We ran rigid-ion Morse (force field) on ordered Ti2Sn0.5Ge0.5O6 in C222, #21 and found that its mean atomic volume is 19.5 Å^3/atom.
When V6BiSb3 in R3m, #160 is calculated with PET-MAD-S 1.6 (machine-learned potential), the mean atomic volume is 18.0 Å^3/atom.
When CaMg2AsN in C2/m, #12 is calculated with DFT-PBE, the mean atomic volume is 21.7 Å^3/atom.
When ordered Zn0.6Cd0.4S0.8Te0.2 in Imm2, #44 is calculated with AM05 (remark: doubtful: the pseudopotential, basis or grid may have caused an error), the mean atomic volume is 23.8 Å^3/atom.
We ran DFT-PBEsol on Hf3AlN in Cmcm, #63 and found that its mean atomic volume is 16.3 Å^3/atom.
We ran DFT-r2SCAN on CoNiGeSi3 in R3m, #160 and found that its mean atomic volume is 13.1 Å^3/atom.
We ran DFT-r2SCAN on ScBiO2Se in Cmcm, #63 and found that its mean atomic volume is 17.0 Å^3/atom.
We ran SevenNet-l3i5 (machine-learned potential) on BaSr2HfTi2O9 in P-3m1 and found that its mean atomic volume is 13.2 Å^3/atom.
When CuZnAl4 in I422 is calculated with PET-OMAD-S (machine-learned potential), the mean atomic volume is 15.2 Å^3/atom.
When Ca3Ag3AsP2 in P-6, #174 is calculated with PET-MAD-S 1.6 (machine-learned potential), the mean atomic volume is 20.4 Å^3/atom.
When ordered Mg0.75Zn0.25O in Cmmm, #65 is calculated with DFT-r2SCAN, the mean atomic volume is 9.4 Å^3/atom.
We ran DFT-PBEsol on ordered Sc0.6Al0.4N in Immm, #71 and found that its mean atomic volume is 10.1 Å^3/atom.
When Ba2CaPbO in P4/mmm, #123 is calculated with DFT-PBEsol, the mean atomic volume is 29.2 Å^3/atom.
When MgDy in Pm-3m, #221 is calculated with DFT-PBEsol, the mean atomic volume is 26.8 Å^3/atom. Measurements on it find a volume of 27.13 Å³/atom (diffraction).
When YSc2InGa2N6 in Cm is calculated with DFT-r2SCAN, the mean atomic volume is 11.6 Å^3/atom.
We ran DFT-PBE on ordered Na2Se0.5S0.5 in P4/mmm, #123 (remark: doubtful: the cell isn't fully relaxed) and found that its mean atomic volume is 25.6 Å^3/atom.
We ran DFT-PBEsol on Ga3As2PO12 in C2, #5 and found that its mean atomic volume is 13.5 Å^3/atom.
When ordered Hf0.5Ti0.5O2 in P-42_1m, #113 is calculated with DFT-PBEsol, the mean atomic volume is 11.3 Å^3/atom.
We ran DFT-PBEsol on AuIn2Sn2 in Fmm2, #42 and found that its mean atomic volume is 23.9 Å^3/atom.
When LiNbO3-type LiTaO3 is calculated with PET-OMat-S (machine-learned potential), the mean atomic volume is 10.8 Å^3/atom. Measurements on it find a volume of 10.56 Å³/atom (diffraction).
We ran DFT-PBEsol on ordered Cd0.5Hg0.5Te in R3m, #160 and found that its mean atomic volume is 34.4 Å^3/atom.
We ran PET-MAD-S 1.6+D3(BJ) (machine-learned potential) on sphalerite-type CdTe and found that its mean atomic volume is 34.5 Å^3/atom. In experiments on it, the volume is 34.01 Å³/atom (diffraction).
When ordered Hf0.5Ti1.5N in Amm2, #38 is calculated with PET-OMAD-S (machine-learned potential), the mean atomic volume is 12.8 Å^3/atom.
We ran SevenNet-l3i5 (machine-learned potential) on Ag8O3F in P-3m1, #164 and found that its mean atomic volume is 15.0 Å^3/atom.